Calculated properties

Compound, Space group, System, Functional, Result, lab value
CoSn2, I4/mcm, "Zn substituting for Co, 1 in 8", r2SCAN meta-GGA, lattice parameter a 6.374 Å; cell length c 5.479 Å; average distance from the dopant site to its 10 nearest neighbors 2.796 Å; change in average atomic volume 2.998 %, -
Al4BN2As3, Cm, -, DFT (PBEsol), lattice parameter a 6.024 Å; b-axis lattice constant 3.458 Å; cell length c 15.09 Å; ρ_calc 3.962 g cm⁻³; nearest-neighbor distance averaged over all atoms 2.016 Å; mean shortest distance from Al to any other atom 2.085 Å, -
SnTiSe4, P-1, "substitutional Hf on the Sn site, 1 out of 4", r2SCAN+D3(BJ), lattice parameter a 3.687 Å; b-axis lattice constant 6.470 Å; cell length c 12.71 Å; average distance from the dopant site to its 6 nearest neighbors 2.660 Å; change in average atomic volume -0.150 %, -
PdTa2Se6, C2/m, -, r2SCAN+D3(BJ), lattice parameter a 12.55 Å; b-axis lattice constant 3.384 Å; cell length c 10.48 Å, "a = 12.418, b = 3.369, c = 10.395 Å (layered monoclinic, single crystal, 100 K, synchrotron single-crystal XRD, on the paper's own axes)"
ordered Ta0.5Nb0.5Pt7, P4/mmm, -, r2SCAN meta-GGA, lattice parameter a 5.576 Å; cell length c 7.987 Å, -
Zn2IrSr, R3m, "substitutional Mn on the Ir site, 1 out of 8", DFT (PBEsol), lattice parameter a 4.334 Å; cell length c 15.95 Å; average distance from the dopant site to its 6 nearest neighbors 2.565 Å; change in average atomic volume 0.318 %, -
EuPd3, Pm-3m, -, DFT (PBEsol), lattice parameter a 4.098 Å; ρ_calc 11.37 g cm⁻³; nearest-neighbor distance averaged over all atoms 2.897 Å; minimum interatomic distance 2.897 Å, a = 4.09 Å
rock salt HfC, Fm-3m, "substitutional Rh on the Hf site, 1 out of 16", DFT (PBEsol), lattice parameter a 4.590 Å; average distance from the dopant site to its 6 nearest neighbors 2.296 Å; change in average atomic volume -1.141 %, -
SnHgCu2S4, I-42m, "substitutional Pb on the Sn site, 1 out of 4", r2SCAN meta-GGA, lattice parameter a 5.605 Å; cell length c 10.98 Å; average distance from the dopant site to its 4 nearest neighbors 2.580 Å; change in average atomic volume 1.032 %, -
CuCaSb, P6_3/mmc, "substitutional Se on the Sb site, 1 out of 8", DFT (PBEsol), lattice parameter a 4.392 Å; cell length c 7.991 Å; average distance from the dopant site to its 3 nearest neighbors 2.499 Å; change in average atomic volume -1.565 %, -
Nb2ZrMgO8, C2, -, r2SCAN meta-GGA, lattice parameter a 6.863 Å; b-axis lattice constant 10.62 Å; cell length c 4.939 Å, -
Fe4ZrSi2, P4_2/mnm, -, DFT (PBEsol), lattice parameter a 6.841 Å; cell length c 3.663 Å; ρ_calc 7.182 g cm⁻³; nearest-neighbor distance averaged over all atoms 2.343 Å; mean nearest-neighbour (NN) distance of silicon for a coordination number of 6 2.305 Å, "a = 7.004, c = 3.755 Å (X-ray diffraction), density = 6.63 g/cm³"
V4W3, C2/m, -, DFT (PBEsol), lattice parameter a 7.463 Å; b-axis lattice constant 4.312 Å; cell length c 6.618 Å; ρ_calc 12.70 g cm⁻³; nearest-neighbor distance averaged over all atoms 2.622 Å; mean nearest-neighbour (NN) distance of vanadium for a coordination number of 8 2.637 Å, -
Bi2TiZr6, P-62m, "substitutional Hf on the Zr site (14-fold site), 8.33% Hf substitution", r2SCAN meta-GGA, lattice parameter a 7.825 Å; cell length c 3.933 Å; average distance from the dopant site to its 2 nearest neighbors 2.719 Å; change in average atomic volume -0.242 %, -
Zn2Fr2Te3, C2/m, -, HSE06 hybrid DFT, lattice parameter a 15.19 Å; b-axis lattice constant 4.545 Å; cell length c 9.665 Å; ρ_calc 5.761 g cm⁻³; nearest-neighbor distance averaged over all atoms 2.970 Å; angle β between the conventional lattice vectors a and c 124.0 deg, -
Al6Ni2CoRu3, Amm2, "substitutional Au on the Ru site (next to 8 Al, 2 Co, 1 Ni and 3 Ru), 1 out of 6", r2SCAN meta-GGA, lattice parameter a 2.960 Å; b-axis lattice constant 5.969 Å; cell length c 17.20 Å; average distance from the dopant site to its 14 nearest neighbors 2.767 Å; change in average atomic volume 1.344 %, -
Sr2RuCuZn6, C2/m, -, r2SCAN meta-GGA, lattice parameter a 11.12 Å; b-axis lattice constant 6.443 Å; cell length c 6.817 Å; ρ_calc 5.922 g cm⁻³; nearest-neighbor distance averaged over all atoms 2.558 Å; angle β between the conventional lattice vectors a and c 122.8 deg, -
MnNb3S6, P6_322, "substitutional Cd on the Mn site, 1 out of 4", r2SCAN meta-GGA, lattice parameter a 5.830 Å; cell length c 12.77 Å; average distance from the dopant site to its 6 nearest neighbors 2.676 Å; change in average atomic volume 1.910 %, -
Ru3V2Ge2, R3m, -, r2SCAN meta-GGA, lattice parameter a 4.164 Å; cell length c 20.22 Å; ρ_calc 9.031 g cm⁻³; nearest-neighbor distance averaged over all atoms 2.484 Å; minimum interatomic distance 2.442 Å, -
Ti3SiC, Cmcm, "substitutional Zr on the Ti site (14-fold site), 1 out of 18", DFT (PBEsol), lattice parameter a 3.133 Å; b-axis lattice constant 10.35 Å; cell length c 8.281 Å; average distance from the dopant site to its 2 nearest neighbors 2.210 Å; change in average atomic volume 1.479 %, -
InCo, P6/mmm, "substitutional Zn on the In site (site 2 of 2), 1 out of 18", DFT (PBEsol), lattice parameter a 5.154 Å; cell length c 4.327 Å; average distance from the dopant site to its 6 nearest neighbors 2.571 Å; change in average atomic volume -0.901 %, -
ordered PbSe0.75Te0.25, P2_1/m, -, HSE06 hybrid DFT, lattice parameter a 10.83 Å; b-axis lattice constant 4.422 Å; cell length c 10.84 Å; ρ_calc 8.092 g cm⁻³; nearest-neighbor distance averaged over all atoms 3.089 Å; angle β between the conventional lattice vectors a and c 109.4 deg, -
Ta3B2, P4/mbm, "substitutional Cu on the Ta site (12-fold site), 8.33% Cu substitution", r2SCAN meta-GGA, lattice parameter a 6.132 Å; cell length c 3.275 Å; average distance from the dopant site to its 12 nearest neighbors 2.693 Å; change in average atomic volume -1.991 %, -
Ti3Nb3Ge4, C2, "Al substituting for Ge (site 1 of 3), 1 in 12", r2SCAN meta-GGA, lattice parameter a 9.657 Å; b-axis lattice constant 9.687 Å; cell length c 3.491 Å; average distance from the dopant site to its 9 nearest neighbors 2.674 Å; change in average atomic volume 0.164 %, -